Crystal, Space group, Case, Theory, Remark, Electron band mass [m_e], experiment
ordered ZnGe0.5Si0.5N2, Pc, -, DFT-PBEsol, -, 0.26, -
PbTi2SnO6, P4mm, "ε_biax = +1.5% in the (110) plane, all other strains zero", DFT-PBEsol, doubtful, 0.95, -
alpha-manganese sulfate, -, -, DFT-PBE, -, 1.96, -
alpha-cristobalite silica, -, -, DFT-r2SCAN, -, 0.54, "SiO2 (amorphous): electron mass = 0.5 m_e (film, tunnelling effective mass, thermally grown thin oxide, Fowler-Nordheim tunnelling)"
SnS2, I-42d, -, DFT (LDA), -, 0.21, -
ordered SnS0.5Se1.5, P-3m1, -, PBE+D3(BJ), -, 0.30, -
NaBaZrTaO6, F-43m, -, DFT-r2SCAN, -, 0.48, -
ordered MoSe0.5Te1.5, P3m1, "ε_biax = +2.4% in the (0001) plane, all other strains zero", DFT (LDA), -, 0.78, -
LaAlZrO5, Amm2, at 6 GPa, DFT-r2SCAN, -, 0.65, -
GeSi5C5Sn, R3, +2% biaxial strain in the (0001) plane, DFT-PBE, -, 0.36, -
BSnN2Cl, I-4m2, -, DFT-r2SCAN, -, 0.27, -
ScBiAlInO6, R3, -, DFT-PBE, doubtful, 1.39, -
2H-silicon carbide, P63mc, [11-20] axis strained uniaxially by -0.75%, rev-vdW-DF2, -, 0.35, unstrained SiC (phase not stated): electron mass = 0.6 m_e (mean value)
ordered Ge0.5Si0.5O2, P2, -, DFT-r2SCAN, -, 0.51, -
La2PbTiO6, R-3, +3.6% (0001) biaxial strain, DFT-PBE, -, 2.49, -
thortveitite-type cadmium pyroarsenate, -, -, PBE+D3(BJ), -, 0.27, -
beta-bismuth monoiodide, -, -, DFT (LDA), -, 0.13, "electron mass = 0.15 m_e (2.6e+18 carriers per cm³, in the basal plane, Shubnikov-de Haas cyclotron mass)"
ordered In0.5GaAl0.5O3, R3, [1-100] axis strained uniaxially by -0.5%, DFT-PBEsol, -, 0.24, -
MgInS2I, P2/m, -, PBE+D3(BJ), -, 0.18, -
ordered AlIn0.5Ga0.5O3, R3, "ε_biax = +2% in the (0001) plane, all other strains zero", DFT-PBE, -, 0.27, -
SnZr5N8, F-43m, -, vdW-DF-cx, -, 0.48, -
Mo2S3Te, -, sheet, DFT-PBE, -, 0.59, -
ordered Sn0.75Si0.25O2, Immm, +0.75% (001) biaxial strain, revPBE, -, 0.22, -
H12CuPbN2O6, P-1, -, rev-vdW-DF2, -, 0.80, -
RbBr, Fm-3m, on the lattice of RbI, DFT (LDA), -, 0.36, -
CdPb3O4, -, sheet, DFT-PBEsol, -, 0.68, -
Cd5ZnS3Se3, P3m1, -, DFT-PBEsol, -, 0.08, -
TiSiC2, P3m1, -, DFT (LDA), -, 0.89, -
ordered ZnGa0.5In1.5O4, Cm, -, DFT-PBE, -, 0.16, -
GaAl5P2Sb4, Cm, +4.5% uniaxial strain along [010], DFT-PBEsol, doubtful: the gap is so narrow that the bands may be inverted, 0.28, -
ordered In0.5GaAl0.5S3, R3, -, DFT-PBEsol, -, 0.10, -
CdF2 (cadmium fluoride), P42/mnm, -, PBE+U, -, 0.43, CdF2 (Fm-3m): electron mass = 0.4 m_e